Computed values

| crystal | symmetry | system | theory | remark | result | observed |
|---|---|---|---|---|---|---|
| BaCaAs2 | P-6m2 | +2% uniaxial strain along [1-100] | HSE06 | - | unit cell dimension a 4.843 Å; c 6.348 Å; mass density 4.272 g/cm3; ⟨d_NN⟩ 2.863 Å; min. As–1NN distance 2.526 Å; longest center-to-vertex distance in the As coordination polyhedron 2.526 Å | - |
| Zr3PdZn2 | P4mm | - | r2SCAN | - | unit cell dimension a 3.364 Å; c 9.872 Å; mass density 7.592 g/cm3; ⟨d_NN⟩ 2.830 Å | - |
| Na2ZnSnS4 | I-42m | - | r2SCAN | - | unit cell dimension a 5.477 Å; c 13.22 Å; mass density 3.001 g/cm3; ⟨d_NN⟩ 2.458 Å; mean interatomic distance between sulfur and its 4 nearest neighbouring atoms 2.553 Å | - |
| Rb2AgAuTe2 | P-6m2 | - | r2SCAN | - | unit cell dimension a 4.771 Å; c 10.41 Å; mass density 5.915 g/cm3; ⟨d_NN⟩ 3.099 Å | - |
| InAlS3 | R3c | - | r2SCAN | - | unit cell dimension a 6.321 Å; c 16.90 Å; mass density 4.054 g/cm3; ⟨d_NN⟩ 2.424 Å | - |
| RbLiZnSe2 | I-4m2 | - | r2SCAN | - | unit cell dimension a 4.148 Å; c 14.16 Å; mass density 4.303 g/cm3; ⟨d_NN⟩ 2.737 Å; mean interatomic distance between zinc and its 4 nearest neighbouring atoms 2.518 Å | - |
| TiP2O6F2 | P-3m1 | biaxially strained by -1.5% in the (0001) plane | HSE06+D3 | - | unit cell dimension a 5.139 Å; mass density 2.879 g/cm3; ⟨d_NN⟩ 1.540 Å; min. P–1NN distance 1.494 Å; longest center-to-vertex distance in the P coordination polyhedron 1.541 Å; out-of-plane strain ε_⊥ for the (0001) orientation 2.222 % | - |
| epsilon-Au3In | - | ε_[001] = -2%, uniaxial | r2SCAN | doubtful: the k-mesh, or the interpolation on it, may be too coarse | unit cell dimension a 4.713 Å; c 5.107 Å | Au3In (Pmmn): a = 4.746, b = 5.864, c = 5.168 Å (diffraction, on the paper's own axes) |